Simulation summary

| compound | symmetry | case | method | remark | result | lab value |
|---|---|---|---|---|---|---|
| Ti4As3 | #220 | - | DFT-PBEsol | - | volume per atom 15.6 Å^3/atom | - |
| Fe2O3 | #44 | - | r²SCAN+U | - | maximum local magnetic moment 3.62 μ_B; magnetic polarization J 0.00 T; energy advantage of parallel spin alignment over the best alternative arrangement -349 meV per magnetic atom | Fe2O3 (α, R-3c): ordered moment = 4.9 μB (for Fe); Fe2O3 (γ (maghemite)): saturation magnetisation = 0.503 T (0 K) |
| In5Ga2 | Ibam | - | r²SCAN, for the best-conducting or the mean polarisation | - | energy ħω_pl of the lowest plasma resonance (highest-conductivity or mean polarisation) 11.67 eV | - |
| HgAsP | #92 | temperature: 300 | DFT-r2SCAN | - | Γ_4ph/Γ_total of heat-carrying phonons at 300 K (r2SCAN, BTE) 19.3 %; r2SCAN BTE mean free path Λ50 at 50% thermal conductivity accumulation at 300 K 58.2 nm | - |
| LuCuZnAsP | #156 | temperature: 900, bands: hse06, carriers: electrons, doping: 19 | strained cells' levels (r²SCAN, without spin-orbit coupling) | - | electron deformation potential 1.6 eV | - |
| NpMn2 | #227 | - | r²SCAN, for the best-conducting or the mean polarisation | above a zero of ε1 at 0.35 eV that is too damped to count | energy ħω_pl of the lowest plasma resonance (highest-conductivity or mean polarisation) 10.18 eV | - |
| Te7Se2 (011) | #13 | - | DFT-r2SCAN | - | surface energy γ 0.09 J/m² | - |
| KBaTiNbO6 | #160 | - | DFT-r2SCAN | - | high-frequency relative permittivity 5.11; lowest zone-center optical phonon frequency 147 1/cm; wavenumber of the highest vibrational mode at the Brillouin zone center with TO–LO splitting 839 1/cm; average polar-mode frequency ⟨ω⟩ 218 1/cm | - |
| La2CuFeO6 | #148 | - | r²SCAN+U | - | ΔHf -2.57 eV atom⁻¹ | - |
| BiTa7O19 | P-6c2 | - | r²SCANh | - | volume per atom 12.4 Å^3/atom | volume = 12.43 Å³/atom (diffraction) |
| Cd17Ge2Te17 | Pmm2 | gap: HSE06, wavelength: 589, thickness: 500 | r²SCAN with spin-orbit coupling, by independent particles and with the shift to HSE06's gap | rough | absorption coefficient at 589 nm with SOC 6.94 per μm | - |
| Ba6Bi3O2 (001) | #139 | - | r²SCAN+rVV10 | - | electron work function 3.30 eV | - |
| NdCuSb2 (112) | #129 | - | DFT-r2SCAN | - | electron work function 4.31 eV | - |
| AgBS2 | #122 | - | ensemble Monte Carlo (on r²SCAN's valleys corrected by HSE06) | - | (v_peak − vd(2E_peak))/v_peak for electrons 24 %; peak electron drift velocity 1.67 10⁷ cm/s; field required for 90% of maximum electron velocity 59 kV/cm; Monte Carlo electron mobility along the field 420 cm²/Vs; field Ep at the maximum of the electron velocity-field characteristic 83 kV/cm; average electron energy at 100 kV/cm 0.330 eV | - |
| Sc10MoN11 | #12 | - | DFT-PBEsol | - | bulk modulus B 227 GPa | - |
| beta-NbON | - | - | DFT-r2SCAN | - | mass density 6.35 g/cm³; E_compound − E_competing phases -68 meV/atom; crystal binding energy relative to isolated atoms 6.68 eV atom⁻¹ | - |